Computed values

Crystal & Symmetry & observed & Theory & Remark & Result \\
\hline
Ga7PSb6 & I-4m2 & - & SevenNet-0 (machine-learned potential) & - & G$_{VRH}$ 17.37 GPa; E$_{Hill}$ 46.04 GPa; elastic stiffness coefficient c$_{11}$ 67.80 GPa; elastic stiffness coefficient c$_{12}$ 28.34 GPa; elastic stiffness coefficient c$_{13}$ 34.87 GPa; elastic stiffness coefficient c$_{33}$ 63.89 GPa \\
Ta8NiSi3 & P422 & - & MACE-MPA-0 (machine-learned potential) & - & G$_{VRH}$ 99.76 GPa; E$_{Hill}$ 262.5 GPa; elastic stiffness coefficient c$_{11}$ 375.4 GPa; elastic stiffness coefficient c$_{12}$ 195.8 GPa; elastic stiffness coefficient c$_{13}$ 175.8 GPa; elastic stiffness coefficient c$_{33}$ 306.9 GPa \\
tetragonal Sb$_3$Ti$_2$Zn & P-4m2 & - & PET-OMAD-S (machine-learned potential) & - & G$_{VRH}$ 57.36 GPa; E$_{Hill}$ 143.9 GPa; elastic stiffness coefficient c$_{11}$ 149.1 GPa; elastic stiffness coefficient c$_{12}$ 81.54 GPa; elastic stiffness coefficient c$_{13}$ 60.11 GPa; elastic stiffness coefficient c$_{33}$ 175.4 GPa \\
rhombohedral Al$_3$Bi$_3$Ga$_2$P$_2$ & R3m & - & DFT (PBEsol) & - & G$_{VRH}$ 25.87 GPa; E$_{Hill}$ 66.88 GPa; elastic stiffness coefficient c$_{11}$ 91.07 GPa; elastic stiffness coefficient c$_{12}$ 39.90 GPa; elastic stiffness coefficient c$_{13}$ 28.73 GPa; elastic stiffness coefficient c$_{33}$ 107.1 GPa \\
hexagonal InNi$_2$Y & P6$_3$/mmc & - & SevenNet-0 (machine-learned potential) & - & G$_{VRH}$ 27.53 GPa; E$_{Hill}$ 75.62 GPa; elastic stiffness coefficient c$_{11}$ 135.1 GPa; elastic stiffness coefficient c$_{12}$ 90.62 GPa; elastic stiffness coefficient c$_{13}$ 78.73 GPa; elastic stiffness coefficient c$_{33}$ 131.4 GPa \\
rhombohedral CaGeTe$_2$ & R-3m & - & PET-MAD-S 1.6 (machine-learned potential) & - & G$_{VRH}$ 29.29 GPa; E$_{Hill}$ 71.62 GPa; elastic stiffness coefficient c$_{11}$ 76.21 GPa; elastic stiffness coefficient c$_{12}$ 18.35 GPa; elastic stiffness coefficient c$_{13}$ 30.45 GPa; elastic stiffness coefficient c$_{33}$ 78.18 GPa \\
tetragonal AlGaLi$_2$O$_4$ & I-4 & - & DFT (PBEsol) & - & G$_{VRH}$ 49.32 GPa; E$_{Hill}$ 126.2 GPa; elastic stiffness coefficient c$_{11}$ 125.3 GPa; elastic stiffness coefficient c$_{12}$ 65.91 GPa; elastic stiffness coefficient c$_{13}$ 86.53 GPa \\
Ni2GaSi & P63/mmc & - & MACE-MPA-0 (machine-learned potential) & - & G$_{VRH}$ 31.09 GPa; E$_{Hill}$ 87.33 GPa; elastic stiffness coefficient c$_{11}$ 235.7 GPa; elastic stiffness coefficient c$_{12}$ 101.9 GPa; elastic stiffness coefficient c$_{13}$ 92.33 GPa; elastic stiffness coefficient c$_{33}$ 338.4 GPa \\
monoclinic Al$_2$InN$_4$Sc & C2/m & - & DFT (PBEsol) & - & G$_{VRH}$ 144.9 GPa; E$_{Hill}$ 357.4 GPa; ν (Hill average) 0.233; longitudinal wave speed c$_L$ in a polycrystal 8.649 km/s; aggregate shear-wave velocity V$_S$ 5.105 km/s \\
tetragonal B$_2$Hf$_2$W & P4/mbm & - & PET-MAD-S 1.6 (machine-learned potential) & - & G$_{VRH}$ 150.0 GPa; E$_{Hill}$ 358.1 GPa; elastic stiffness coefficient c$_{11}$ 379.2 GPa; elastic stiffness coefficient c$_{12}$ 100.0 GPa; elastic stiffness coefficient c$_{13}$ 105.3 GPa; elastic stiffness coefficient c$_{33}$ 375.6 GPa \\
La2SbTe & R3m & - & PET-MAD-S 1.6 (machine-learned potential) & - & G$_{VRH}$ 24.40 GPa; E$_{Hill}$ 63.30 GPa; elastic stiffness coefficient c$_{11}$ 75.85 GPa; elastic stiffness coefficient c$_{12}$ 33.97 GPa; elastic stiffness coefficient c$_{13}$ 39.39 GPa; elastic stiffness coefficient c$_{33}$ 94.75 GPa \\
tetragonal HfO$_4$W & I4$_1$md & - & MACE-MPA-0 (machine-learned potential) & - & G$_{VRH}$ 73.53 GPa; E$_{Hill}$ 197.2 GPa; elastic stiffness coefficient c$_{11}$ 355.2 GPa; elastic stiffness coefficient c$_{12}$ 64.60 GPa; elastic stiffness coefficient c$_{13}$ 169.9 GPa; elastic stiffness coefficient c$_{33}$ 372.4 GPa \\
Sr2Y2O5 & C2/m & - & DFT (PBEsol) & - & G$_{VRH}$ 52.57 GPa; E$_{Hill}$ 137.1 GPa; ν (Hill average) 0.304; longitudinal wave speed c$_L$ in a polycrystal 6.057 km/s; aggregate shear-wave velocity V$_S$ 3.216 km/s \\
trigonal CN$_4$Zr$_2$ & P-3m1 & - & DFT (PBEsol) & - & G$_{VRH}$ 33.48 GPa; E$_{Hill}$ 94.25 GPa; elastic stiffness coefficient c$_{11}$ 230.9 GPa; elastic stiffness coefficient c$_{12}$ 147.2 GPa; elastic stiffness coefficient c$_{13}$ 115.7 GPa \\
trigonal AuLaSb$_2$Zn & P3m1 & - & PET-OMat-S (machine-learned potential) & - & G$_{VRH}$ 23.85 GPa; E$_{Hill}$ 61.75 GPa; elastic stiffness coefficient c$_{11}$ 95.51 GPa; elastic stiffness coefficient c$_{12}$ 34.21 GPa; elastic stiffness coefficient c$_{13}$ 33.66 GPa; elastic stiffness coefficient c$_{33}$ 64.75 GPa \\
trigonal CdHg$_2$MgSe$_4$ & P3m1 & - & PET-OMAD-S+D3(BJ) (machine-learned potential) & - & G$_{VRH}$ 11.08 GPa; E$_{Hill}$ 31.09 GPa; elastic stiffness coefficient c$_{11}$ 69.31 GPa; elastic stiffness coefficient c$_{12}$ 50.73 GPa; elastic stiffness coefficient c$_{13}$ 40.11 GPa; elastic stiffness coefficient c$_{33}$ 80.00 GPa \\
tetragonal O$_4$VY & I4$_1$/amd & Young's modulus 133 GPa, C11 244.5 GPa (zircon, 300 K, ultrasonic), C12 48.9 GPa, C13 81.2 GPa, C33 313.7 GPa (zircon, 300 K, ultrasonic) & DFT (PBEsol) & - & G$_{VRH}$ 50.70 GPa; E$_{Hill}$ 135.5 GPa; elastic stiffness coefficient c$_{11}$ 248.2 GPa; elastic stiffness coefficient c$_{12}$ 50.68 GPa; elastic stiffness coefficient c$_{13}$ 87.28 GPa; elastic stiffness coefficient c$_{33}$ 316.2 GPa \\
monoclinic Pt$_2$RhSi & C2/m & - & MACE-MPA-0 (machine-learned potential) & - & G$_{VRH}$ 74.04 GPa; E$_{Hill}$ 199.2 GPa; ν (Hill average) 0.345; longitudinal wave speed c$_L$ in a polycrystal 4.585 km/s; aggregate shear-wave velocity V$_S$ 2.228 km/s; Debye characteristic temperature from elastic data 305.6 K \\
MgSn2 & R-3m & - & PET-OMAD-S (machine-learned potential) & - & G$_{VRH}$ 13.14 GPa; E$_{Hill}$ 35.47 GPa; elastic stiffness coefficient c$_{11}$ 56.18 GPa; elastic stiffness coefficient c$_{12}$ 30.44 GPa; elastic stiffness coefficient c$_{13}$ 32.86 GPa; elastic stiffness coefficient c$_{33}$ 50.01 GPa \\
tetragonal FeZn$_2$Zr$_3$ & P4/mmm & - & PET-OMat-S (machine-learned potential) & - & G$_{VRH}$ 25.94 GPa; E$_{Hill}$ 72.21 GPa; elastic stiffness coefficient c$_{11}$ 151.0 GPa; elastic stiffness coefficient c$_{12}$ 88.39 GPa; elastic stiffness coefficient c$_{13}$ 99.61 GPa; elastic stiffness coefficient c$_{33}$ 128.1 GPa \\
orthorhombic As$_4$CdMg & F222 & - & DFT (PBEsol) & - & G$_{VRH}$ 17.55 GPa; E$_{Hill}$ 46.35 GPa; Γ-point frequency of the computational cell's topmost phonon branch 295.8 cm-1; ΔH$_{mix}$ relative to CdAs$_2$ (I4122) and MgAs$_2$ (I4122) 0.967 meV per atom; ν (Hill average) 0.321; longitudinal wave speed c$_L$ in a polycrystal 3.649 km/s \\
cubic Cu$_4$NbZn & F-43m & - & PET-OMat-S (machine-learned potential) & - & G$_{VRH}$ 46.97 GPa; E$_{Hill}$ 126.6 GPa; elastic stiffness coefficient c$_{11}$ 175.9 GPa; elastic stiffness coefficient c$_{12}$ 119.1 GPa; elastic stiffness coefficient c$_{44}$ 65.81 GPa; ν (Hill average) 0.347 \\
orthorhombic CoLaSr & Cmcm & - & MACE-MPA-0 (machine-learned potential) & - & G$_{VRH}$ 5.33 GPa; E$_{Hill}$ 13.82 GPa; ν (Hill average) 0.295; longitudinal wave speed c$_L$ in a polycrystal 1.971 km/s; aggregate shear-wave velocity V$_S$ 1.062 km/s; Debye characteristic temperature from elastic data 109.6 K \\
In$_2$Te$_5$(I) & Cc & - & PET-MAD-S 1.6+D3(BJ) (machine-learned potential) & doubtful & G$_{VRH}$ 9.54 GPa; E$_{Hill}$ 24.51 GPa; ν (Hill average) 0.285 \\